DFT results

- Ta2BeNb3 (R-3m): OFR2 average volume per atom 16.6 Å^3/atom
- orthorhombic CaGe (Cmcm, No. 63): OFR2 average volume per atom 24.0 Å^3/atom
- Fr2MoCuI6 (Fm-3m), at 1 GPa: BEEF-vdW (remark: not the ground state) average volume per atom 38.7 Å^3/atom
- monoclinic Be₂F₃I (Cm, No. 8): r²SCAN+D3(BJ) average volume per atom 19.0 Å^3/atom
- CsRb3Tl2Ag2Te4 (Pm): DFT (PBEsol) average volume per atom 37.4 Å^3/atom
- monoclinic IO₂F (iodyl fluoride) (Cc, No. 9), +3% biaxial strain in the (010) plane: PBEsol+D3(BJ) (remark: doubtful: it relaxed to a cell whose proportions differ from the given one's by over 8%) average volume per atom 14.5 Å^3/atom
- tetragonal Mg₂YSi₂ (P4/mmm, No. 123): PET-MAD-S 1.6 (machine-learned potential) average volume per atom 20.0 Å^3/atom
- Y2MnCo2 (Immm): MACE-MPA-0 (machine-learned potential) average volume per atom 18.2 Å^3/atom
- orthorhombic Ta₂NbSi (Ama2, No. 40): AM05 average volume per atom 16.2 Å^3/atom
- monoclinic CoInSi (P2₁/m, No. 11), +1% biaxial strain in the (010) plane: HSE06 hybrid DFT average volume per atom 15.4 Å^3/atom
- AgCuGa2S2Te2 (C2): HSE06 hybrid DFT average volume per atom 24.5 Å^3/atom
- rhombohedral MgVI₄ (R3̄m, No. 166), +2.4% uniaxial strain along [11-20]: PET-OMat-S+D3(BJ) (machine-learned potential) average volume per atom 32.6 Å^3/atom
- SnSi3 (P-6m2), +0.5% uniaxial strain along [0001]: r2SCAN meta-GGA average volume per atom 23.5 Å^3/atom
- tetragonal Pd₃Au (I4/mmm, No. 139), -1.5% biaxial strain in the (100) plane: PET-OMat-S (machine-learned potential) average volume per atom 15.8 Å^3/atom
- TiTaRe2 (Pmmm): r²SCAN+SOC average volume per atom 15.6 Å^3/atom
- ThCr2Si2-type LaCo₂P₂: r2SCAN meta-GGA average volume per atom 15.9 Å^3/atom
- tetragonal ScNbAs (P4/nmm, No. 129): PET-OMAD-S (machine-learned potential) average volume per atom 18.0 Å^3/atom
- RbI2 (I4/mmm): mBEEF average volume per atom 52.9 Å^3/atom
- Ca3PbS4 (P4/mmm): HSE06 hybrid DFT average volume per atom 24.1 Å^3/atom
- orthorhombic SrSn₃Se₄ (Cmmm, No. 65): HSE06 hybrid DFT average volume per atom 28.5 Å^3/atom
- orthorhombic Ba₂Sr₂ZnCd (Amm2, No. 38): r²SCAN+SOC average volume per atom 42.2 Å^3/atom
- tetragonal Rb₂Cd₂F₄BrCl (I4mm, No. 107), at 2 GPa: WC average volume per atom 21.0 Å^3/atom
- Si (P21/m): modified Tersoff (force field) average volume per atom 20.7 Å^3/atom; vs observed: Si (Fd-3m): volume = 20.02 Å³/atom (300 K, diffraction)
- orthorhombic SrRhO₃ (Imma, No. 74): DFT (PBEsol) average volume per atom 11.9 Å^3/atom